Calculated properties

Q: What does r2SCAN give for CuPt [P-6m2]?
A: The resistivity at 300 K is 4.3 μΩ cm.

Measurements on unstrained TiC (face centered cubic, Fm-3m) find a resistivity of 60 μΩ cm (293 K).
Q: What does PBEsol give for rock-salt titanium carbide (biaxially strained by +2.4% in the (001) plane, cell otherwise fixed)?
A: The resistivity at 300 K is 15.6 μΩ cm.

In the lab, unstrained TiAl (phase not stated) shows a resistivity of 48.5 μΩ cm (fused sample).
Q: What does r2SCAN give for L10 titanium aluminide (+3% (001) biaxial strain)?
A: The resistivity at 300 K is 19.4 μΩ cm.

Experimentally, Ti (P63/mmc) at ambient pressure has a resistivity of 39 μΩ cm (polycrystal, 273 K, handbook value).
Q: What does PBEsol give for fcc titanium (under 8 GPa)?
A: The resistivity at 300 K is 31.8 μΩ cm.

When SnAs (Fm-3m) is measured, the resistivity is 50 μΩ cm (298 K).
Task: estimate the PBEsol result for NaCl-type tin arsenide.
Answer: resistivity at 300 K 7.5 μΩ cm

Q: What does r2SCAN give for CsCl-type ScCd?
A: The resistivity at 300 K is 18.9 μΩ cm.

Q: What does PBEsol give for TaRuCo$_{2}$ [P4/mmm, No. 123]?
A: The resistivity at 300 K is 16.3 μΩ cm.

When unstrained PdCu (Pm-3m) is measured, the resistivity is 5.48 μΩ cm (polycrystal, 295 K, resistometry).
Task: estimate the PBEsol result for B2 PdCu (-1.5% (110) biaxial strain).
Answer: resistivity at 300 K 4.4 μΩ cm

Q: What does PBEsol give for ZrWC2 [P-6m2]?
A: The resistivity at 300 K is 23.4 μΩ cm.

Experiment gives Ca (FCC, Fm-3m) at ambient pressure a resistivity of 3.4 μΩ cm (298 K).
Q: What does PBEsol give for fcc Ca [Fm-3m] (at 0.5 GPa)?
A: The resistivity at 300 K is 10.9 μΩ cm.

Q: What does PBEsol give for Ta2CoNi [Pmmm]?
A: The resistivity at 300 K is 20.4 μΩ cm.

Task: estimate the r2SCAN result for RuPtAgGa [F$\bar{4}$3m, No. 216] (keeping the RuPtAgAl lattice).
Answer: resistivity at 300 K 19.4 μΩ cm

Measurements on unstrained LaH2 (Fm-3m) find a resistivity of 30 μΩ cm (295 K).
Q: What does r2SCAN give for fluorite-type lanthanum dihydride [Fm$\bar{3}$m, No. 225] (-1.5% (001) biaxial strain)?
A: The resistivity at 300 K is 21.0 μΩ cm.

Q: What does PBEsol give for L12 Pt$_{3}$In [Pm$\bar{3}$m, No. 221]?
A: The resistivity at 300 K is 19.9 μΩ cm.

Q: What does r2SCAN give for InPd [P$\bar{6}$m2, No. 187] (keeping the LiPd lattice)?
A: The resistivity at 300 K is 2.8 μΩ cm.

Measurements on TiAl3 (phase not stated) find a resistivity of 16.5 μΩ cm (fused sample).
Q: What does PBEsol give for TiAl3 [Cmmm]?
A: The resistivity at 300 K is 12.2 μΩ cm.

Measurements on Zr3Al (Pm-3m) at ambient pressure find a resistivity of 93 μΩ cm (293 K).
Task: estimate the PBEsol result for Zr$_{3}$Al [Pm$\bar{3}$m, No. 221] (under 2 GPa).
Answer: resistivity at 300 K 30.2 μΩ cm

Q: What does PBEsol give for titanium diantimonide (TiSb$_{2}$) [I4/mcm, No. 140] (+1.5% (001) biaxial strain) (remark: doubtful)?
A: The resistivity at 300 K is 51.3 μΩ cm.

In experiments on unstrained Pt (Fm-3m), the resistivity is 10.6 μΩ cm (wire).
Q: What does r2SCAN give for platinum (Pt) (biaxially strained by +2.4% in the (001) plane, cell otherwise fixed)?
A: The resistivity at 300 K is 15.0 μΩ cm.

Q: What does r2SCAN give for SrAl$_{2}$ [Fd$\bar{3}$m, No. 227] (keeping the SrRh$_{2}$ lattice)?
A: The resistivity at 300 K is 11.9 μΩ cm.

In the lab, unstrained NiSi2 (Fm-3m) shows a resistivity of 50 μΩ cm (295 K).
Task: estimate the r2SCAN result for nickel disilicide (NiSi$_{2}$) [Fm$\bar{3}$m, No. 225] (+4.5% shear deformation between [001] and [110]).
Answer: resistivity at 300 K 12.1 μΩ cm

Q: What does PBEsol give for NiCuAl2 [P4/mmm]?
A: The resistivity at 300 K is 6.2 μΩ cm.

Q: What does r2SCAN give for tin monophosphide (SnP) [I4mm, No. 107]?
A: The resistivity at 300 K is 8.6 μΩ cm.

Measurements on unstrained Ag (Fm-3m) find a resistivity of 1.62 μΩ cm (bulk).
Q: What does PBEsol give for 2H-silver (+0.5% (0001) biaxial strain)?
A: The resistivity at 300 K is 2.1 μΩ cm.

Experiment gives TaAl3 (I4/mmm) at ambient pressure a resistivity of 141.9 μΩ cm.
Q: What does PBEsol give for D022 TaAl3 [I4/mmm] (at 6 GPa) (remark: doubtful)?
A: The resistivity at 300 K is 20.2 μΩ cm.

Task: estimate the r2SCAN result for B1 lutetium monosulfide.
Answer: resistivity at 300 K 27.2 μΩ cm

Measurements on NbB2 (AlB2 type, P6/mmm) at ambient pressure find a resistivity of 32 μΩ cm (298 K).
Task: estimate the r2SCAN result for AlB2-type niobium diboride [P6/mmm, No. 191] (under 4 GPa).
Answer: resistivity at 300 K 9.1 μΩ cm

When Nb2AlC (P63/mmc) is measured, the resistivity is 29 μΩ cm (300 K).
Q: What does PBEsol give for Nb$_{2}$AlC MAX phase?
A: The resistivity at 300 K is 16.3 μΩ cm.

In experiments on unstrained HfC (Fm-3m), the resistivity is 37 μΩ cm (295 K, handbook value).
Q: What does r2SCAN give for rock-salt HfC [Fm-3m] (+3% uniaxial strain along [001])?
A: The resistivity at 300 K is 15.5 μΩ cm.

Measurements on unstrained Hf (P63/mmc) find a resistivity of 32.2 μΩ cm (293 K).
Task: estimate the PBEsol result for α-hafnium (+4.5% shear deformation between [0001] and [11$\bar{2}$0]).
Answer: resistivity at 300 K 34.0 μΩ cm

In the lab, unstrained Li (Im-3m) shows a resistivity of 8.55 μΩ cm (273 K, conductivity).
Task: estimate the PBEsol result for hexagonal close-packed lithium (-1.5% axial strain in the [0001] direction).
Answer: resistivity at 300 K 10.1 μΩ cm

In experiments on Y (P63/mmc), the resistivity is 59.6 μΩ cm (hcp, 298 K).
Q: What does PBEsol give for hcp yttrium [P6$_{3}$/mmc, No. 194]?
A: The resistivity at 300 K is 49.9 μΩ cm.